DFT results

Calculations on HfO2, polar orthorhombic Pca21 structure, O sublattice 1.56% vacant with no charge compensation ((001) film at 0% biaxial strain, Hf32O63 cell) with DFT (LDA) (remark: not checked against measurements) yield an a-axis length of 5.181 angstrom, a b-axis length of 4.976 angstrom and a unit-cell edge c of 4.987 angstrom.
With DFT-PBEsol, we obtain for strontium-doped Hf0.5Zr0.5O2 in the polar Pca2_1 phase, Sr on 3.12% of cation sites with compensating V_O on 1.56% of O sites ((111) film at +1% biaxial strain, one quasi-random Zr16Hf15SrO63 cell) (remark: not checked against measurements) an a-axis length of 5.273 angstrom, a b-axis length of 5.063 angstrom and a unit-cell edge c of 5.095 angstrom.
With DFT-r2SCAN, we obtain for Heusler ScNi2Ga a unit cell dimension a of 5.987 angstrom. Measurements on it find a = 6.025 Å (diffraction).
Calculations on wurtzite AlN with Er on 16.7% of the cation sites (stress-free, one quasi-random Al40Er8N48 cell) with DFT (LDA) (remark: not checked against measurements) yield an a-axis length of 3.199 angstrom and a unit-cell edge c of 5.024 angstrom.
With r2SCAN+rVV10, we obtain for cubic zincblende AlN having O on 6.25% of its anion sites and compensating vacancies on 2.08% of its cation sites (stress-free, Al47N45O3 cell) (remark: not checked against measurements) an a-axis length of 4.361 angstrom.
With DFT-r2SCAN, we obtain for LiRhSn4 [I4/mcm] a unit cell dimension a of 6.636 angstrom and a unit-cell edge length c of 11.413 angstrom. As measured, LiRhSn4 (I4/mcm) has a = 6.587, c = 11.364 Å (diffraction).
With DFT-r2SCAN, we obtain for w-Al0.75Sc0.25N:Y with Y at 8.33% of cation sites ((0001) film at +2% biaxial strain, one quasi-random Al32Sc12Y4N48 cell) (remark: not checked against measurements) an a-axis length of 3.353 angstrom and a unit-cell edge c of 4.929 angstrom.
With DFT-PBEsol, we obtain for β1-Cu3Al [Fm-3m] (remark: the lattice has imaginary phonons at 295 K in one or more functionals) a unit cell dimension a of 5.7674 angstrom. As measured, Cu3Al (Fm-3m) has a = 5.84 Å (β1, BiF3 type, listed for 300-600 C).